{"compound": "YSc₂In₂N₅", "space_group": "R3m", "method": "DFT (PBE)", "cell parameter a [angstrom]": 3.329, "lattice constant c [angstrom]": 39.90, "crystallographic density Dx [g/cc]": 6.226, "avg. NN distance rNN [angstrom]": 2.314, "shortest Sc nearest-neighbour distance [angstrom]": 2.272, "longest Sc–X distance (X = first-shell neighbor) [angstrom]": 2.325}
{"compound": "ordered Sn₀.₂₅Si₀.₇₅O₂", "space_group": "C2/m", "system": "(100) biaxial strain, ε∥ = +1%, ε⊥ = 0", "method": "SevenNet-0 (machine-learned potential)", "strain energy per atom [meV atom⁻¹]": 3.717, "average of the two in-plane principal stresses (tension taken as positive) [GPa]": 6.457}
{"compound": "NaC₁₂", "space_group": "P6/mmm", "method": "vdW-DF-cx", "ΔEf [eV per atom]": 0.1}
{"compound": "RbPF₆ (rubidium hexafluorophosphate)", "space_group": "R3̄", "method": "SevenNet-l3i5 (machine-learned potential)", "Voigt–Reuss–Hill shear modulus [GPa]": 5.10, "E_Hill [GPa]": 13.63, "second-order elastic constant C11 [GPa]": 21.35, "second-order elastic constant C12 [GPa]": 8.98, "second-order elastic constant C13 [GPa]": 8.32, "second-order elastic constant C33 [GPa]": 33.56}
{"compound": "CdSiCl₆", "system": "atomically thin sheet", "method": "DFT (PBE)", "cell parameter a [angstrom]": 6.399, "avg. NN distance rNN [angstrom]": 2.298, "thickness t measured between outermost atomic centres [angstrom]": 2.658}
{"compound": "ordered MoSe₀.₅S₁.₅", "system": "atomically thin sheet, both in-plane lattice constants changed by +1.6%", "method": "CHGNet 0.3.0 (machine-learned potential)", "remark": "without LO-TO splitting", "highest phonon wavenumber at q = 0 (without LO–TO splitting) [cm⁻¹]": 402}
{"compound": "InGaAl₂O₆", "space_group": "R3", "system": "-1.5% uniaxial deformation along [112̄0]", "method": "DFT (PBEsol)", "average transverse strain [%]": 0.459}
{"compound": "BaSrTi2O6", "space_group": "Fm-3m", "system": "+1.5% biaxial strain in the (001) plane", "method": "rigid-ion Morse (force field)", "strain energy per atom [meV atom⁻¹]": 3.837, "average of the two in-plane principal stresses (tension taken as positive) [GPa]": 3.216}
{"compound": "ordered Ta₀.₅Nb₀.₅S₂", "space_group": "P6̄m2", "method": "rev-vdW-DF2", "mean density of states in a window of roughly ±0.2 eV centred on EF [states/eV per atom]": 0.814, "Voigt–Reuss–Hill shear modulus [GPa]": 37.46, "E_Hill [GPa]": 92.77, "second-order elastic constant C11 [GPa]": 198.9, "second-order elastic constant C12 [GPa]": 70.77, "second-order elastic constant C13 [GPa]": 13.06}
{"compound": "α-aluminium hydride", "system": "(0001) biaxial strain, ε∥ = -2.4%, ε⊥ = 0", "method": "DFT (PBEsol)", "remark": "doubtful", "hole eff. mass (directional harmonic avg.) [m0]": 1.194}
{"compound": "CsSrBrCl₂", "space_group": "P4/mmm", "method": "PET-MAD-S 1.6 (machine-learned potential)", "volume [Å^3/atom]": 38}
{"compound": "IrPt2NiSi2", "space_group": "R-3m", "method": "DFT-LDA", "crystallographic density Dx [g/cc]": 13.35, "avg. NN distance rNN [angstrom]": 2.386, "cell parameter a [angstrom]": 3.366, "lattice constant c [angstrom]": 26.52, "mean Ir-site bond distance (CN = 8) [angstrom]": 2.809}
{"compound": "SnBiSbTe₄", "space_group": "I4̄m2", "method": "PET-OMAD-S (machine-learned potential)", "remark": "without LO-TO splitting", "highest phonon wavenumber at q = 0 (without LO–TO splitting) [cm⁻¹]": 109}
{"compound": "Bi₂SeS₂", "system": "atomically thin sheet", "method": "PBE+D3", "calculated band gap Eg [eV]": 1.3}
{"compound": "ilmenite silver antimonate", "method": "CHGNet 0.3.0 (machine-learned potential)", "volume [Å^3/atom]": 14, "experiment": "AgSbO3 (Fd-3m): volume 13.44 Å³/atom (298 K, diffraction)"}
{"compound": "AuCuSn2", "space_group": "P-3m1", "system": "+1.5% uniaxial strain along [1-100]", "method": "optB88-vdW", "mean density of states in a window of roughly ±0.2 eV centred on EF [states/eV per atom]": 0.318}